Calculations on TaPt7 (space group C2/m) with r2SCAN meta-GGA yield a lattice parameter a of 8.911 angstrom, a b lattice parameter of 3.918 angstrom, a lattice constant c of 7.966 angstrom, a mass density of 20.71 g/cm3, a mean nearest-neighbour distance of 2.754 angstrom and a conventional-cell β of 116.9 deg.

With r2SCAN+D3(BJ), we obtain for Na2Y2SbCl5 (space group I4/mmm) (at 1 GPa) a lattice parameter a of 5.770 angstrom, a lattice constant c of 16.95 angstrom, a mass density of 3.076 g/cm3, a mean nearest-neighbour distance of 2.729 angstrom and a mean Y-site bond distance (CN = 6) of 2.792 angstrom.

Calculations on C34H44 (space group P-1) (at 0.5 GPa) with HSE06+D3 yield a lattice parameter a of 5.266 angstrom, a b lattice parameter of 8.370 angstrom, a lattice constant c of 14.73 angstrom, a mass density of 1.215 g/cm3, a mean nearest-neighbour distance of 1.128 angstrom and a shortest C nearest-neighbour distance of 1.079 angstrom. Experimentally, C34H44 (P-1) has a = 5.392, b = 8.66, c = 15.19 Å (single crystal, 223.2 K, single-crystal X-ray diffraction, on the paper's own axes).

With r2SCAN meta-GGA, we obtain for Pt2Ag5Au5 (space group Pmmm) (+2% uniaxial strain along [010]) a lattice parameter a of 4.008 angstrom, a b lattice parameter of 4.201 angstrom, a lattice constant c of 12.15 angstrom, a mass density of 15.53 g/cm3, a mean nearest-neighbour distance of 2.837 angstrom and a shortest Au nearest-neighbour distance of 2.801 angstrom.